## Re2TiW (Fm-3m), (110) facet
r²SCAN results
work function Φ: 4.84 eV

## Na3PO4 (Pmn21)
r²SCAN, of the electrons alone, at long wavelengths results
birefringence magnitude: 0.004
index of refraction (n): 1.473
experiment: Na3PO4 (P-421c): refractive index 1.508 (at 589 nm, greatest principal value)

## GeMnO5Sn (P-1)
r²SCAN+U results
density: 5.22 g/cm^3

## C2LuNi (Amm2), (111) facet, spin polarisation off
r²SCAN results
specific surface energy: 1.61 J/m^2

## B4Sc (P4/mbm)
r²SCAN results
ħω_p (r²SCAN): 3.31 eV
ρ(300 K) for 8 nm × 8 nm wire from r2SCAN: 42.9 uOhm cm
phonon-limited electrical resistivity at 77 K from the Ziman formula: 3.97 uOhm cm
τ_Drude (300 K, r2SCAN): 13.1 fs
r2SCAN relative temperature coefficient of the electron-phonon resistivity, d(ln ρ)/dT, at 300 K: 0.415 % per K
resistivity anisotropy ρ_max/ρ_min (r2SCAN): 2.00

## RaNbO3 (Pm-3m)
r²SCAN results
E_form: -3.01 eV per atom

## Ag2ZnGeTe4 (P3m1)
HSE06+D3 results
magnetic moment per atom: 0.00 Bohr magnetons per atom

## Zn4In2As3I5 (Pmm2), (010) surface
r²SCAN results
IP: 5.57 eV

## KBaHgP (F-43m)
a learned potential, on a structure that the potential relaxed and DFT didn't results
volume after relaxation with a machine-learning interatomic potential instead of DFT: 29.91 Å³/atom
MLIP formation energy (MLIP-relaxed structure, no DFT relaxation): -0.618 eV per atom
machine-learned force field energy above the hull of competing phases (MLFF-optimised geometry, not optimised by DFT): 107 meV per atom

## RbBaSnNbO6 (P63mc)
Boltzmann equation in r²SCAN results
off-diagonal share of the lattice thermal conductivity at 300 K from r2SCAN Boltzmann transport: 22.00 %
κL anisotropy (max/min) at 300 K from the r²SCAN phonon BTE: 1.16
smallest principal value of the lattice thermal conductivity tensor at 300 K from the Boltzmann transport equation with r²SCAN: 1.69 W/mK
mean relative phonon linewidth at 300 K (BTE, r2SCAN): 5.90 %
average lattice thermal conductivity at 300 K (r2SCAN): 1.8 W/mK

## Ga5MgN6 (P31m)
r²SCAN results
shear modulus G: 76 GPa
Young's modulus E: 200 GPa

## Pb4S4SeSr (I4/m)
r²SCAN+rVV10 results
magnetic moment per atom: 0.00 Bohr magnetons per atom

## alpha-B3LaO6
r²SCAN results
magnetic moment per atom: 0.00 Bohr magnetons per atom

## CdFe2F6 (P42/mnm), start: r²SCAN
DFT (r²SCAN) results
r2SCAN mean-field band gap underlying one-shot GW: 0.63 eV

## Ge2RuZr2 (C2/m)
r²SCAN results
density: 7.98 g/cm^3
energy relative to the most stable decomposition products: 60 meV per atom
cohesive energy of the solid: 5.89 eV per atom
Fermi-level density of states: 0.36 per eV per atom

## MgSc3Y4 (P-6m2)
PBEsol results
average volume per atom: 27.3 Å³/atom

## C4Na5S2 (Cmcm), spin polarisation off
r²SCAN results
shear modulus G: 36.7 GPa
Young's modulus E: 91.9 GPa

## Cd2Hf(CN2)N2 (P-3m1)
r²SCAN results
average volume per atom: 13.9 Å³/atom

## BLaN2 (Cmc2_1)
HSE06 results
calculated Eg^dir: 3.23 eV

## NiO4Pt3 (Fmmm)
r²SCAN+U results
bulk modulus B: 188 GPa

## LaO3Sr2 (P-3m1)
r²SCAN, from the optical spectrum results
ωp,intra: 3.27 eV

## Ba3FGaHN3 (Cc)
r²SCAN results
density: 5.51 g/cm^3
energy relative to the most stable decomposition products: 15 meV per atom
cohesive energy of the solid: 4.22 eV per atom

## Hf6Co2O (C2/m)
r²SCAN results
calculated electronic band gap: 0.00 eV

## AuBaDySe3 (Cmcm)
HSE06 results
remark: 4f levels left out
calculated Eg^dir: 2.17 eV

## BBe2CuS4 (I-42m)
r²SCAN+rVV10 results
calculated derivative of the energy gap with respect to ln V: -0.27 eV
dE_g/dP: 2.4 meV per GPa
calculated direct-gap volume deformation potential aV: 0.57 eV

## Bi2Ca2O12Ta2Ti (Pc)
HSE06 results
calculated Eg^dir: 3.81 eV
calculated band-gap energy (incl. SOC): 3.83 eV

## BBe2O6V (C2)
r²SCAN results
E_form: -2.54 eV per atom

## Be2O4Si (I-4)
r²SCAN results
average volume per atom: 8.5 Å³/atom
experiment: Be2O4Si (R-3): volume 8.82 Å³/atom (diffraction)

## ordered Mg0.8Cd0.2Zn3Cu3Ag (R-3m)
r²SCAN results
density: 8.03 g/cm^3
energy relative to the most stable decomposition products: 95 meV per atom
cohesive energy of the solid: 2.60 eV per atom
Fermi-level density of states: 0.25 per eV per atom

## BiScSe3 (P2_1/m)
r²SCAN+rVV10 results
lattice thermal conductivity along the a axis at 300 K from the Boltzmann transport equation with r2SCAN: 1.54 W/mK
lattice thermal conductivity along the b axis at 300 K (BTE, r2SCAN): 2.86 W/mK
phonon thermal conductivity along the c axis at 300 K from r2SCAN Boltzmann transport calculations: 1.35 W/mK
phonon mean free path at 50% cumulative lattice thermal conductivity at 300 K (BTE, r2SCAN): 37.2 nm
isotopically pure average lattice thermal conductivity at 300 K (r2SCAN, BTE): 1.98 W/mK
relative weight of four-phonon processes in the scattering of heat-conducting phonons at 300 K (r2SCAN Boltzmann transport): 8.7 %

## AgBiC2O6 (R3m)
rev-vdW-DF2 results
E_form: -1.19 eV per atom

## O9P3Sc (Cc)
HSE06 results
calculated Eg^dir: 7.41 eV